According to MACE-MPA-0+D3(BJ) (machine-learned potential), a neutral In-on-Sc antisite (site 1 of 2) in Sc2InAlO6 (R3) (40-atom cell, from the pure elements) has a formation energy E_f of 4.97 eV. According to PW91, Fe6LiSiGe3 (R3m) has a DOS within ~0.4 eV of E_F of 0.773 states/eV per atom, a spin polarisation in the vicinity of the Fermi level of -54.26 % and a maximum atom-resolved spin moment of 1.559 Bohr magnetons. According to LDA, the (110) face of chalcopyrite CdSiAs2 (I-42d) (film thickness 8.5 Å) has a surface energy σ of 0.72 J/m². At the HSE06@PBE level, the (11-20) face of ferroelectric NbLiO3 (film thickness 7.7 Å) shows a calculated electronic band gap of 4.76 eV. Experimentally, bulk NbLiO3 (trigonal, R3c) has a band gap of 4.0 eV. At the rigid-ion Morse (force field) level, the (010) face of ordered Sn0.5Ge0.5O2 (Cmmm) (film thickness 6.6 Å) shows a surface energy σ of 1.78 J/m². At the PBE+D3(BJ) level, a sheet of HfTe2 (P-3m1) (4 layers) shows a mean nearest-neighbour (NN) spacing of 2.872 angstrom, a z_max − z_min of the atomic positions of 23.42 angstrom and a mean layer spacing of 6.606 angstrom. At the MACE-MPA-0 (machine-learned potential) level, the (100) face of ordered Hf0.5Ti0.5O2 (C2/m) (film thickness 5.1 Å) shows a surface energy σ of 0.89 J/m². At the PBE level, the (110) face of Co3Mn (Pmmm) (film thickness 4.0 Å) (remark: doubtful: the cells may differ in a second way, such as a distortion that only some of them made, so their differences needn't come from the stated change) shows a workfunction of 4.39 eV. According to PET-OMat-S (machine-learned potential), GaInAsSb (P3m1) has an atomic volume of 30.2 Å³ per atom. At the PBEsol level, Ba2SrPt3Sb3 (R32) shows a DOS within ~0.4 eV of E_F of 0.549 states/eV per atom, a Hill shear modulus of 23.05 GPa, a Hill Young's modulus E_H of 61.92 GPa, a max. Γ phonon freq. (computed cell) of 194.8 cm-1, an E_mix (ref. BaPtSb and SrPtSb, both P-6m2) of 10.22 meV atom⁻¹ and a Poisson's ratio (Voigt–Reuss–Hill average) of 0.343. At the rev-vdW-DF2 level, a 2D slab of ordered W0.5Mo0.5O3 (Amm2) (3-layer stack) shows a cleavage energy E_cl of 0.30 J/m². At the PBEsol level, a neutral H interstitial in α-Ga4GeO8 (C2/m) (26-atom cell) shows a greatest distance moved by any host atom of 0.195 angstrom. At the PBE level, the (001) surface of GdN (Fm-3m) (10.0 Å film) shows a mean nearest-neighbour (NN) spacing of 2.364 angstrom, a height difference between the highest and lowest nuclei in the film of 7.359 angstrom and a smallest interatomic separation of 2.352 angstrom. At the PET-OMAD-S+D3(BJ) (machine-learned potential) level, ordered SnS1.5Se0.5 (Cm) shows a formation enthalpy of -0.53 eV per atom. According to RPBE, a neutral vacant zinc site in hexagonal ZnS (-0.5% biaxial strain in the (0001) plane, 36-atom supercell) (remark: doubtful: the moment doesn't fit the electron count, so bands are partly filled on this k-mesh) has a net spin magnetic moment per cell of 1.25 Bohr magnetons and a maximum atom-resolved spin moment of 0.245 Bohr magnetons. At the PBE level, NaRbH2O2 (Pm) shows an a-axis lattice constant of 4.289 angstrom, a cell length b of 4.126 angstrom, a c of 6.126 angstrom, a theoretical density of 2.293 g/cm3, a mean nearest-neighbour (NN) spacing of 1.507 angstrom and a mean bond length at the Rb site for 15-fold coordination of 3.155 angstrom. According to PBEsol, NiCuSi (F-43m) has an a-axis lattice constant of 5.370 angstrom. At the PET-MAD-S 1.6 (machine-learned potential) level, a neutral N-on-C antisite in TiNbCN (P-1) (32-atom cell, from the pure elements) shows a formation energy E_f of -1.35 eV. At the PET-OMat-S (machine-learned potential) level, the (001) surface of B20 CoGe (P213) (6.9 Å film) shows a surface energy σ of 1.26 J/m². According to PBE, the (001) face of fcc Ni (film thickness 8.8 Å) has a net spin moment of 0.67 Bohr magnetons per atom. According to LDA, L10 PtFe (P4/mmm) (remark: doubtful: it includes the strain energy of another functional's geometry) has a formation enthalpy of -0.13 eV per atom. Experimentally, it has a formation enthalpy of -45.9 kJ/mol (give or take 0.02). According to PBEsol, a neutral vacant oxygen site (site 5 of 8) in ordered Zr0.25Ti0.75O2 (Cm) (36-atom supercell) has a mean outward relaxation of the nearest neighbours around the defect of 0.229 angstrom and a greatest distance moved by any host atom of 0.410 angstrom. At the r2SCAN level, the (100) surface of Ru2CoCuAl2 (Cmmm) (8.2 Å film) shows a DOS within ~0.2 eV of E_F of 0.814 states/eV per atom, a spin polarisation in the vicinity of the Fermi level of -44.80 % and a maximum atom-resolved spin moment of 1.824 Bohr magnetons. According to PBE+rVV10L, the (110) surface of NaLaO2 (I41/amd) (8.5 Å film) has an IP of 3.43 eV. At the LDA level, Ni2GeSi (P21/m) shows a DOS within ~0.2 eV of E_F of 0.279 states/eV per atom. According to PBE, the (001) face of TiCu4S4 (I-42m) (film thickness 16.0 Å) has an EA of 4.60 eV. According to PBE, the (001) face of PtW (Pmma) (film thickness 19.9 Å) has a mean nearest-neighbour (NN) spacing of 2.743 angstrom, a height difference between the highest and lowest nuclei in the film of 18.00 angstrom and a smallest interatomic separation of 2.709 angstrom. At the rev-vdW-DF2 level, a sheet of MnNiP2S6 (C2) (2 layers) shows a net spin moment of 0.70 Bohr magnetons per atom. According to PBE, the (11-20) surface of hcp Rh (P63/mmc) (5.5 Å film) has a calculated electronic band gap of 0.00 eV. As measured, bulk Rh (phase not stated) has a band gap of 0 eV (a metal, no gap). At the r2SCAN level, a substitutional lead impurity at the tantalum site in ordered Nb0.5Ta0.5Si (Pmm2) (1 out of 8) (remark: doubtful: it includes the strain energy of another functional's geometry) shows a substitution energy E_sub of 3.72 eV. According to PW91, the (110) face of AlCrMo (I4mm) (film thickness 11.0 Å) (remark: doubtful) has a workfunction of 4.65 eV. At the rSCAN level, a 2D slab of TaS2 shows a DOS within ~0.4 eV of E_F of 0.430 states/eV per atom.